Q: What does DFT-PBEsol give for orthorhombic PbCd₃SeTe₃ in Pmm2, orthorhombic ((001)-plane biaxial strain: +1%)?
A: The atomic volume is 35.6 A^3/atom.

When unstrained PbO2 (P42/mnm) is measured, the volume is 13.88 Å³/atom (diffraction).
Q: What does DFT-PBEsol give for pyrite-type lead dioxide in Pa-3, cubic ((001)-plane biaxial strain: -0.5%)?
A: The atomic volume is 12.9 A^3/atom.

Q: What does DFT-HSE06 give for Mg3FeO4 in Cmmm (remark: not the ground state)?
A: The atomic volume is 9.5 A^3/atom.

Q: What does DFT-HSE06 give for hexagonal Ba₂PbBr₃I₃ in P-62c, hexagonal?
A: The atomic volume is 36.0 A^3/atom.

Q: What does PET-OMAD-S (machine-learned potential) give for Ag2Sn in Cmcm?
A: The atomic volume is 19.0 A^3/atom.

Task: estimate the PET-OMAD-S (machine-learned potential) result for orthorhombic MoOs₃ in Pmmn, orthorhombic.
Answer: atomic volume 14.2 A^3/atom

Q: What does DFT-r2SCAN give for tetragonal TaAlGe in I4mm, tetragonal?
A: The atomic volume is 16.2 A^3/atom.

Q: What does DFT-HSE06 give for Nb6MnMg in Pm-3 (-1.6% uniaxial strain along [111])?
A: The atomic volume is 17.0 A^3/atom.

Task: estimate the DFT-HSE06 result for hexagonal TlPbGeO₃F in P-6m2, hexagonal.
Answer: atomic volume 20.3 A^3/atom

Task: estimate the r2SCAN+D3(BJ) result for trigonal TiW₂S₂Se₄ in P3m1, trigonal.
Answer: atomic volume 20.6 A^3/atom

Task: estimate the HISS result for monoclinic strontium iron niobate in C2/m, monoclinic (under uniaxial strain of +2.4% in the [010] direction) (remark: not the ground state).
Answer: atomic volume 12.4 A^3/atom

Q: What does DFT-r2SCAN give for hexagonal Ti₄CdC₃ in P6₃/mmc, hexagonal?
A: The atomic volume is 12.6 A^3/atom.

Q: What does DFT-r2SCAN give for hexagonal MnNi₆Zn in P-6m2, hexagonal?
A: The atomic volume is 11.2 A^3/atom.

Q: What does DFT-PBEsol give for cubic calcium hydride fluoride in F-43m, cubic?
A: The atomic volume is 13.1 A^3/atom.

Q: What does DFT-r2SCAN give for orthorhombic Ni₂In₃Bi in Fmm2, orthorhombic?
A: The atomic volume is 19.2 A^3/atom.

Task: estimate the HSE12s+SOC result for orthorhombic Y₃Sb₂Se in Immm, orthorhombic.
Answer: atomic volume 27.7 A^3/atom

Q: What does DFT (LDA) give for cubic Ga₄As₃Bi in P-43m, cubic?
A: The atomic volume is 24.2 A^3/atom.

Task: estimate the PET-OMat-S+D3(BJ) (machine-learned potential) result for rhombohedral erbium oxyfluoride in R-3m, rhombohedral.
Answer: atomic volume 12.7 A^3/atom

Q: What does optB88-vdW give for Hf3ZrPd4Ge4 in Pm (+1% biaxial strain in the (001) plane)?
A: The atomic volume is 17.5 A^3/atom.

Q: What does MS1 give for rhombohedral TaW₆Al in R-3m, rhombohedral?
A: The atomic volume is 15.8 A^3/atom.

When S (Fddd) at ambient pressure is measured, the volume is 25.32 Å³/atom (diffraction).
Task: estimate the rev-vdW-DF2 result for S in P21/c (at 3 GPa).
Answer: atomic volume 21.3 A^3/atom

Q: What does SevenNet-0 (machine-learned potential) give for tetragonal zinc metastannate in I4/mcm, tetragonal?
A: The atomic volume is 12.2 A^3/atom.

Q: What does rev-vdW-DF2 give for orthorhombic titanium triselenide in Cmcm, orthorhombic ((010)-plane biaxial strain: -2.4%)?
A: The atomic volume is 20.7 A^3/atom.

As measured, PbSnO3 (Fd-3m) at ambient pressure has a volume of 15.39 Å³/atom (diffraction).
Task: estimate the DFT-PBEsol result for pyrochlore lead metastannate (at p = 6 GPa).
Answer: atomic volume 14.3 A^3/atom